DFT (PBEsol) gives Mg3ZnO4 (space group P3m1) (uniaxial [0001] strain of +1%) a calculated energy gap of 2.04 eV.

DFT (r2SCAN) gives CdZrPbO5 (space group P-1) a calculated energy gap of 1.67 eV.

PET-MAD-S 1.6 (machine-learned potential) predicts that In2Ga3PAs4 (space group R3m) has a formation enthalpy of -0.40 eV/atom.

DFT (r2SCAN) predicts that ZnAu (space group R-3m) (1/1 superlattice) has a density of states N(E) averaged over approximately EF ± 0.4 eV of 0.286 states/eV per atom, a free-carrier plasma energy averaged over all directions of 8.703 eV, an in-plane Drude plasma frequency of 8.188 eV, a c-axis unscreened plasma energy of 9.652 eV, a ρ0λ averaged over transport directions of 8.516 10⁻¹⁶ Ω m² and a basal-plane ρλ of 8.672 10⁻¹⁶ Ω m².

WC predicts that WRuNi2 (space group I4/mmm) (remark: doubtful) has an average Fermi velocity of 2.476 10⁵ m/s.

PET-OMat-S+D3(BJ) (machine-learned potential) predicts that Sc4SeS3Cl4 (space group Fmm2) has a bulk modulus K of 31 GPa.

DFT (r2SCAN) predicts that Cd5STe4 (space group R3m) (remark: without LO-TO splitting) has a highest Γ-point phonon frequency of 267 1/cm.

DFT (r2SCAN) gives La2PtSn3 (space group Imm2) a lowest optical-branch frequency at the BZ center (negative for an imaginary mode) of -49.21 1/cm.

PET-OMat-S (machine-learned potential) gives InGaAl2P2Sb2 (space group P2) (-1.2% (001) biaxial strain) a volume of 26.2 Å³/atom.

r2SCAN+D3(BJ) predicts that Cd4SnGeO8 (space group C2/m) (+0.5% (010) biaxial strain) has a strain-induced change in total energy of 0.419 meV/atom and a mean biaxial stress (tension positive) of 1.023 GPa.

PET-OMat-S (machine-learned potential) predicts that AlB5P5As (space group Pm) has a formation enthalpy of -0.20 eV/atom.

DFT (r2SCAN) gives ZrNb3C2P2 (space group P3m1) a density ρ of 6.703 g/cm^3, an average nearest-neighbor distance ⟨dNN⟩ of 2.333 Å, an a-axis length of 3.335 Å, a cell length c of 11.73 Å and a Zr-site bond length averaged over the 3 nearest neighbours of 2.304 Å.

DFT (r2SCAN) gives SnGe2Pb5 (space group R3m) a density ρ of 7.483 g/cm^3, an average nearest-neighbor distance ⟨dNN⟩ of 2.775 Å, an a-axis length of 4.650 Å, a cell length c of 46.21 Å and a Pb-site bond length averaged over the 4 nearest neighbours of 2.913 Å.

PBEsol+D3 gives Cs2GeCl5Br (space group I4mm) (uniaxial [110] strain of -0.8%) a strain-induced change in total energy of 0.111 meV/atom and a σ_uniaxial (tensile > 0) of -0.163 GPa.

AK13 gives BiSbV2O8 (space group P2) an electron effective mass of 1.47 m_e.

HSEsol gives Ti2NiAu (space group P4mm) a volume of 14.6 Å³/atom.

vdW-DF-C09 gives Ba3Sc2O6 (space group I4/mmm) (remark: doubtful: it includes the strain energy of another functional's geometry) a formation enthalpy of -3.43 eV/atom.

hybrid DFT (HSE06) gives GaAl5PAs5 (space group P3m1) an a-axis length of 3.985 Å, a cell length c of 19.65 Å, a density ρ of 3.749 g/cm^3 and an average nearest-neighbor distance ⟨dNN⟩ of 2.435 Å.

optPBE-vdW gives PtRuCuAl (space group P42/mmc) a density of states N(E) averaged over approximately EF ± 0.2 eV of 0.949 states/eV per atom, a DOS spin polarization near EF of -13.35 % and a max. atomic spin moment ms of 0.394 μB.

r2SCAN+rVV10 gives Ti2SnPtS8 (space group P3m1) an electron effective mass of 0.93 m_e.

DFT (r2SCAN) gives WAl5 (space group R32) (remark: without LO-TO splitting) a highest Γ-point phonon frequency of 416 1/cm.

DFT-LDA predicts that r-boron nitride (space group R3m) (uniaxial [11-20] strain of +2%) has a volume of 8.6 Å³/atom. Experiment gives unstrained BN (F-43m) a volume of 5.91 Å³/atom (diffraction).

PET-OMat-S (machine-learned potential) gives LaCd3Al2 (space group P6/mmm) (remark: without LO-TO splitting) a highest Γ-point phonon frequency of 277 1/cm.

hybrid DFT (HSE06) gives Mg5CdPt4Au2 (space group I4/mmm) (under an applied pressure of 15 GPa) a lowest optical-branch frequency at the BZ center (negative for an imaginary mode) of 75.72 1/cm.

rigid-ion Morse (force field) predicts that SrAl2Ge2O8 (space group P-3) (remark: without LO-TO splitting) has a highest Γ-point phonon frequency of 966 1/cm.

MACE-MPA-0 (machine-learned potential) predicts that Mg3BN3 (space group P4/mmm) has a bulk modulus K of 92 GPa.

DFT (r2SCAN) gives CuBiS2 (space group Pnma) (-2.4% uniaxial strain along [001]) (remark: without LO-TO splitting) a highest Γ-point phonon frequency of 322 1/cm.

DFT (r2SCAN) predicts that Rb2NaCaF6 (space group Fm-3m) (under an applied pressure of 6 GPa) (remark: without LO-TO splitting) has a highest Γ-point phonon frequency of 498 1/cm.

DFT-LDA predicts that NaCa2SbO (space group P4/mmm) has a volume of 20.0 Å³/atom.

rVV10 gives NaInP2Se3S3 (space group P1) a G_Hill of 13.31 GPa, a VRH-averaged elastic modulus E of 33.89 GPa and a Voigt-Reuss-Hill Poisson ratio ν_VRH of 0.273.

r2SCAN+D3(BJ) gives Ga4Se3S (space group P63mc) (-2.4% biaxial strain in the (0001) plane) (remark: without LO-TO splitting) a highest Γ-point phonon frequency of 350 1/cm. Experimentally, unstrained Ga4Se3S (alloy, P-6m2) has a highest zone-centre phonon of 324.9 cm⁻¹ (300 K, Raman scattering).

PET-MAD-S 1.6+D3(BJ) (machine-learned potential) predicts that TaNO (space group C2/m) (uniaxial [001] strain of -1.5%) has a volume of 13.3 Å³/atom. As measured, unstrained TaNO (C2/m) has a volume of 13.51 Å³/atom (diffraction).